DFT results

DFT-r2SCAN run on trigonal ScMg₃Cu₈ [P3m1] finished: average volume per atom = 14.2 Å^3/atom
DFT-r2SCAN run on tetragonal Mg₄Ni [I4/m] finished: average volume per atom = 18.6 Å^3/atom
DFT-r2SCAN run on tetragonal VPd₉Zn₂ [P4/mmm] finished: average volume per atom = 14.5 Å^3/atom
r²SCAN+U run on Fe2TiO4 [P21] finished: average volume per atom = 10.7 Å^3/atom; vs measured: Fe2TiO4 (Fd-3m): volume = 11.14 Å³/atom (diffraction)
DFT-r2SCAN run on rhombohedral LaPd₄In₂Al [R3̄m] finished: average volume per atom = 19.4 Å^3/atom
r²SCAN+rVV10 run on CsRhIrSb2 [I-4m2] finished: average volume per atom = 27.3 Å^3/atom
r²SCAN+U+rVV10 run on trigonal CsMgMn₂Cl₈ [P3̄] finished: average volume per atom = 26.1 Å^3/atom
DFT-r2SCAN run on triclinic Ag₂Cd₃(P₂O₇)₂ [P1̄] finished: average volume per atom = 12.4 Å^3/atom
r²SCAN+U run on triclinic Lu₂CuGe₄O₁₂ [P1̄] finished: average volume per atom = 12.9 Å^3/atom
DFT-r2SCAN run on trigonal HgGeTeO₆ [P312] finished: average volume per atom = 12.4 Å^3/atom
r²SCAN+rVV10 run on triclinic C₁₂H₁₃N₇O₃ [P1̄] finished: average volume per atom = 8.9 Å^3/atom
r²SCAN+rVV10 run on CoTa2S5 [Cmcm] finished: average volume per atom = 19.6 Å^3/atom
DFT-r2SCAN run on tetragonal ZrNb₂Al₅ [I4/mmm] finished: average volume per atom = 16.9 Å^3/atom
DFT-r2SCAN run on CsLa(NH2)4 [Cc] finished: average volume per atom = 13.5 Å^3/atom
DFT-r2SCAN run on orthorhombic Ta₂Nb₅Fe [Pbam] finished: average volume per atom = 17.2 Å^3/atom
DFT-r2SCAN run on tetragonal Ba₂RhPt₃Sn₄ [P4̄m2] finished: average volume per atom = 24.0 Å^3/atom
r²SCAN+rVV10 run on Re2Te3Se [P-1] finished: average volume per atom = 24.8 Å^3/atom
DFT-r2SCAN run on orthorhombic La₂Pd₃Sn₅ [Ibam] finished: average volume per atom = 23.6 Å^3/atom
DFT-r2SCAN run on orthorhombic Hf₆NbIn₅ [Cmmm] finished: average volume per atom = 21.2 Å^3/atom
DFT-r2SCAN run on InTa(PO4)2 [C2/m] finished: average volume per atom = 15.8 Å^3/atom
DFT-r2SCAN run on EuTiF6 [Fm-3m] finished: average volume per atom = 19.2 Å^3/atom
r²SCAN+rVV10 run on tetragonal Hg₂PaBr₅ [I4/mmm] finished: average volume per atom = 36.7 Å^3/atom
DFT-r2SCAN run on Mg3In [R-3m] finished: average volume per atom = 22.2 Å^3/atom
r²SCAN+U run on NaLiUBr6 [P-31c] finished: average volume per atom = 31.3 Å^3/atom
DFT-r2SCAN run on hexagonal Ti₄SnSiC₂ [P6̄m2] finished: average volume per atom = 13.9 Å^3/atom
r²SCAN+rVV10 run on triclinic C₁₄H₈N₂O₆U [P1̄] finished: average volume per atom = 10.8 Å^3/atom; vs measured: volume = 11.43 Å³/atom (293 K, diffraction)
DFT-r2SCAN run on orthorhombic Ti₆Fe₅Rh [Cmmm] finished: average volume per atom = 13.4 Å^3/atom
DFT-r2SCAN run on Na3CrV3S8 [R3m] finished: average volume per atom = 18.6 Å^3/atom
DFT-r2SCAN run on Ca6Fe2Sn7 [C2/m] finished: average volume per atom = 27.1 Å^3/atom
DFT-r2SCAN run on tetragonal Pd₂Pt₂SeS₃ [P4̄m2] finished: average volume per atom = 19.4 Å^3/atom
DFT-r2SCAN run on YPt2Zn [R-3m] finished: average volume per atom = 18.9 Å^3/atom
DFT-r2SCAN run on Zr4RhAg [Cmmm] finished: average volume per atom = 20.2 Å^3/atom